Simulation summary

At the r²SCAN level, a neutral oxygen monovacancy (next to 2 Si) in orthorhombic HfSnSi₂O₈ in Cmmm (relative to the pure elements, supercell of 24 atoms) shows a defect formation energy of 6.6 eV.

At the AM05 level, cubic cadmium peroxide shows a computed widest band gap in the vicinity of the Fermi level of 1.326 eV and a computed highest occupied to lowest unoccupied eigenvalue gap of 1.326 eV.

At the GGA-PBEsol level, trigonal La₂Fe₃ in P-3m1 shows a ΔH_f of 0.1 eV atom⁻¹.

At the r²SCAN level, orthorhombic LaCo₂GeN in Cmcm shows an average DOS within approximately ±0.4 eV of the Fermi level of 0.639 states/eV per atom, a spin polarisation of the electronic states near the Fermi level of -28.11 %, a Hill shear modulus of 69.70 GPa, a Young's modulus E in the Hill approximation of 178.9 GPa, a largest on-site spin moment of 1.216 Bohr magnetons and a ν_VRH of 0.284.

At the SevenNet-l3i5 (machine-learned potential) level, monoclinic Hf₃TiNi₄Ga₂Bi₂ in C2 shows a volume of 19 Å³ per atom.

According to rev-vdW-DF2, RhSb3Se8 in R-3m has a volume of 25 Å³ per atom.

According to r2SCAN+D3(BJ)-ATM, a two-dimensional crystal of monoclinic CuSe₂Cl in P2₁/c (1-layer slab) has an electron affinity of 4.7 eV.

At the r²SCAN level, substitutional gallium on the indium site in L12 UIn₃ (site fraction 1/24) (remark: doubtful: the result may have an error that comes from the set-up or the analysis) shows a largest on-site spin moment of 2.498 Bohr magnetons.

According to mTASK, matlockite-type dysprosium oxychloride has a net magnetic moment μ of 1.7 μB per atom. When it is measured, the saturation moment per atom is 3.067 μB (tetragonal PbFCl-type, single crystal, in a saturating field, along a, 2 K, magnetometry).

According to MACE-MPA-0 (machine-learned potential), hexagonal LaPd₂Ga in P6₃/mmc has a volume of 21 Å³ per atom.

At the GGA-PBEsol level, RuAl6Si2 in P-62m shows an average DOS within approximately ±0.2 eV of the Fermi level of 0.290 states/eV per atom, a Hill shear modulus of 60.49 GPa, a Young's modulus E in the Hill approximation of 152.8 GPa, an elastic modulus C11 of 208.1 GPa, an elastic modulus C12 of 68.85 GPa and an elastic modulus C13 of 65.81 GPa.

At the PET-OMat-S+D3(BJ) (machine-learned potential) level, substitutional manganese on the copper site in tetragonal BeCu₂SiTe₄ in I-42m (site fraction 1/8) shows a substitutional energy of 0.5 eV.